Calculated properties

PdFe [R-3m] by EAM (force field) => volume 13.3 Å³/atom
Ti-Al compound TiAl [P4/nmm, #129], +3% uniaxial strain along [110], other dimensions held by r2SCAN => density of states within about 0.2 eV of the Fermi level 0.905 states/eV per atom, uniaxial stress, positive in tension 4.046 GPa
V2W2S7Se [Pm, #6] by PBE+D3(BJ) => density 6.209 g/cm³, mean distance to the nearest neighbour 2.384 Å, lattice constant a 5.477 Å, lattice constant b 3.164 Å, lattice constant c 11.93 Å, β of the conventional cell 90.02 °
L10 FeNi [P4/mmm, #123] by LDA => density of states within about 0.2 eV of the Fermi level 0.702 states/eV per atom, mean Fermi velocity 4.077 10⁵ m/s, spin polarisation near the Fermi level -32.45 %, largest spin moment on one atom 2.537 μB; vs measured: FeNi (alloy, Fm-3m): ordered moment = 2.6 μB (for Fe, neutron diffuse scattering)
strontium titanium oxide SrTiO3 [P4mm, #99], at 1.5 GPa by MACE-MPA-0 (machine-learned potential) => volume 12.2 Å³/atom; vs measured: SrTiO3 (Pm-3m) at ambient pressure: volume = 11.85 Å³/atom (diffraction)
ordered ReSe1.5Te0.5, free-standing 2D crystal by LDA => density of states within about 0.2 eV of the Fermi level 0.287 states/eV per atom
Ga5In3N8 [P3m1] by PET-OMat-S (machine-learned potential) => volume 13.4 Å³/atom
SnGe [R-3m] by PBEsol => volume 30.2 Å³/atom
Ti-Ta compound TiTa [Cmmm, #65] by PBEsol => density of states within about 0.2 eV of the Fermi level 1.716 states/eV per atom, mean Fermi velocity 3.675 10⁵ m/s
ScCu2GaO4 [P312] by HSE06 => calculated band gap 3.05 eV
Al4P2BiSb [Pmm2, #25] by PBE => formation energy -0.27 eV/atom
MoSeTe, free-standing 2D crystal, -1.5% biaxial strain in its plane by rSCAN (remark: doubtful: so small a gap may close between the k-points) => calculated band gap 0.08 eV
ordered W0.5Mo0.5Te2 [P-6m2, #187], -1.6% biaxial strain in the (0001) plane by HSE06@PBE => calculated smallest direct gap 1.597 eV
barium tin lead oxide Ba2SnPbO6 [P4/mmm, #123] by PBEsol => formation energy -1.98 eV/atom
ZnCa2O2Cl2 [I4/mmm, #139] by PET-OMAD-S (machine-learned potential) => volume 16.0 Å³/atom
LiH2N [P42/ncm, #138] by PBE+D3(BJ) => lowest optical phonon at the zone centre (negative if imaginary) 137.0 cm⁻¹, mean electronic relative permittivity 3.028, long-wavelength refractive index (mean over directions) 1.740, birefringence (extraordinary less ordinary index) -0.045
lithium bismuth vanadium oxide Li2BiVO6 [R3, #146] by PBEsol (remark: doubtful) => hole mass (harmonic mean over directions) 1.672 m_e
Hf-Zr-In compound HfZrIn [Ima2, #46] by LDA => calculated band gap 0.00 eV
NbTiCSi [R3m, #160] by revTPSS => calculated band gap 0.00 eV
titanium tantalum niobium carbide TiTaNbC3 [P3m1, #156] by MS2 (remark: doubtful: it includes the strain energy of another functional's geometry) => formation energy -0.72 eV/atom
AgHgN [P-6m2] by SevenNet-l3i5 (machine-learned potential) => volume 19.6 Å³/atom
iron cobalt gallium carbide Fe3Co3Ga2C [P4mm, #99], at 6 GPa by PBE => volume 10.8 Å³/atom
Al2Ge4O11 [P-1, #2], -1% uniaxial strain along [010] by r²SCAN+D3(BJ) => mean electron effective mass 0.44 m_e
ordered Cd0.8Hg0.2Te [R3m, #160] by PBEsol => volume 34.3 Å³/atom
MnFeNi6 [P4/mmm], on the lattice of MnFePd6 by PBEsol => net magnetic moment 1.33 μB/atom
barium strontium titanium oxide BaSrTi2O6 [Fm-3m, #225], +1.12% shear strain between [001] and [110] by PBE => energy relative to the unstrained cell 0.566 meV/atom, shear stress 1.297 GPa
InGa2P3 [P3m1] by PBEsol => volume 21.8 Å³/atom
lead zirconium niobium oxide Pb2ZrNbO6 [Fm-3m, #225] by SevenNet-l3i5 (machine-learned potential) => formation energy -2.15 eV/atom
GeSb2S2Te2 [R3m], at 4 GPa by LAK => calculated band gap 0.00 eV
CdZn2S3 [P3m1], +1.5% uniaxial strain along [11-20] by PBE => mean transverse strain -0.456 %
Y2OSe2 [Pnma, #62] by LDA => calculated smallest direct gap 1.552 eV
ordered AlP0.25Sb0.75 [Pmm2, #25], +2% biaxial strain in the (001) plane, other dimensions held by PBEsol => lowest optical phonon at the zone centre (negative if imaginary) 61.52 cm⁻¹